Calculated properties

We ran r2SCAN on cubic Bi4Si3O12 (I-43d) and found that its volume per atom is 14.4 Å³/atom. Measurements on Bi4Si3O12 (I-43d) find a volume of 14.28 Å³/atom (diffraction).
We ran r2SCAN+U on monoclinic La4Cu3WO12 (P21/c) and found that its crystal density is 7.23 g/cm3 and its energy relative to the most stable decomposition products is 46 meV atom⁻¹.
When Zn2Zr7N10 (C2/m) is calculated with r2SCAN, the crystal density is 5.85 g/cm3, the energy relative to the most stable decomposition products is 40 meV atom⁻¹, the cohesive energy (E_coh) is 6.30 eV/atom and the DOS(E_F) is 0.08 per eV per atom.
We ran r2SCAN+rVV10 on tetragonal MnGeO4 (I41md) and found that its largest site-resolved magnetic moment is 2.44 Bohr magnetons, its magnetisation μ_0M is 0.00 T and its FM stabilisation energy against the most favourable competing order is -27 meV per magnetic atom.
When WRe2Pt2C2 (P63/mmc) is calculated with r2SCAN, the net magnetization is 0.00 Bohr magnetons per atom.
We ran r2SCAN on Ba3Th20P24 (P-3m1) and found that its net magnetization is 0.00 Bohr magnetons per atom.
When interstitial Cl (Cl_{i}) in monoclinic Lu2Ge2O7 (P21) is calculated with r2SCAN, against HSE06's band edges, the donor ionization energy is 2.84 eV, the energy separation between the deepest defect level and the nearest band edge is 1.63 eV and the acceptor ionization energy ΔE_A from the valence band edge is 1.63 eV.
We ran r2SCAN on CeCoSn2 (P21/m) and found that its largest site-resolved magnetic moment is 1.26 Bohr magnetons, its magnetisation μ_0M is 0.00 T and its abs((N_↑ − N_↓)/(N_↑ + N_↓)) at E_F is 0.00 %.
We ran r2SCAN on trigonal Fe5Si (P-3m1) and found that its volume per atom is 11.5 Å³/atom.
We ran r2SCAN on monoclinic Ca5ZnO6 (C2/m) and found that its bulk elastic modulus is 124 GPa.
We ran r2SCAN+rVV10 on rhombohedral NaTi3VO3 (R3m) and found that its formation energy per atom is -2.07 eV/atom.
When monoclinic Zn2Be3Si5N10 (20-1) (Pc) is calculated with r2SCAN, the specific surface energy is 2.33 J m⁻².
When Zr6Sn2C (P21/c) is calculated with r2SCAN, the bulk elastic modulus is 107 GPa.
We ran r2SCAN on monoclinic Ca4Al2Si2O11 (C2) and found that its net magnetization is 0.00 Bohr magnetons per atom.
When Ra4Nb6O13 (P4) is calculated with r2SCAN, the crystal density is 7.37 g/cm3, the energy relative to the most stable decomposition products is 151 meV atom⁻¹ and the cohesive energy (E_coh) is 6.21 eV/atom.
When orthorhombic LaNi2Al3 (310) (Cmcm) (treated as non-magnetic) is calculated with r2SCAN, the specific surface energy is 1.62 J m⁻².